{"formula": "hexagonal Ga3RuY3Ge2", "sg": "P-62m, no. 189", "xc": "PET-MAD-S 1.6 (machine-learned potential)", "elastic constant C44 [GPa]": 72.79, "Poisson's ratio (Hill average)": 0.227, "longitudinal speed of sound in a polycrystal [km/s]": 4.792, "transverse speed of sound in a polycrystal [km/s]": 2.848, "elastic Debye temperature [K]": 347.8}
{"formula": "cubic Al3MnSr", "sg": "Pm-3m, no. 221", "xc": "DFT-HSE06", "volume [Å³ per atom]": 19.9}
{"formula": "rhombohedral IrCo3Nb2", "sg": "R-3m, no. 166", "xc": "PET-OMat-S (machine-learned potential)", "remark": "without LO-TO splitting", "highest zone-center phonon frequency [cm⁻¹]": 340}
{"formula": "rhombohedral SiBiTe3", "sg": "R-3, no. 148", "xc": "B1WC", "computed smallest direct gap [eV]": 1.443, "measured": "band gap 0.25 eV (infrared absorption edge)"}
{"formula": "Pd10CdGaAs2", "sg": "Pmmm", "xc": "DFT-r2SCAN", "density of states within about 0.4 eV of the Fermi level [states/eV per atom]": 0.296}
{"formula": "hexagonal Al3Fe2Ce", "sg": "P6/mmm, no. 191", "xc": "DFT-r2SCAN", "remark": "doubtful", "formation energy [eV per atom]": -0.28}
{"formula": "tetragonal BiGd4SbS4", "sg": "P4/mmm, no. 123", "xc": "HISS", "computed band gap [eV]": 0.00}
{"formula": "orthorhombic Cu2Ag2EuLaGe4", "sg": "C222, no. 21", "xc": "DFT-PBEsol", "density [g/cm³]": 8.169, "mean distance to the nearest neighbour [Å]": 2.644, "lattice constant a [Å]": 5.973, "lattice constant b [Å]": 10.49, "lattice constant c [Å]": 5.995, "mean distance from the La site to its 16 nearest neighbours [Å]": 3.304}
{"formula": "orthorhombic In2BiLaO6", "sg": "Pmn21, no. 31", "xc": "DFT-PBEsol", "volume [Å³ per atom]": 13.8}
{"formula": "elpasolite cesium sodium scandium chloride", "case": "+2% biaxial strain parallel to (001)", "xc": "DD-r²SCANH", "computed band gap [eV]": 7.74}
{"formula": "rhombohedral KF2H", "sg": "R-3m, no. 166", "xc": "DFT-PBEsol", "mean electron effective mass [electron masses]": 0.64}
{"formula": "triclinic C12H8Br2AuN4", "sg": "P-1, no. 2", "xc": "r²SCAN+D3(BJ)", "lattice constant a [Å]": 7.193, "lattice constant b [Å]": 7.291, "lattice constant c [Å]": 7.962, "density [g/cm³]": 2.779, "mean distance to the nearest neighbour [Å]": 1.287, "shortest distance from H to its first shell of neighbours [Å]": 1.081}